How well do first-principles methods describe C2H6N4S (P-1)?

Volume
- lab: 10.90 Å³/atom (100 K, diffraction)
- calculated, r2SCAN+rVV10: 10.36 Å³/atom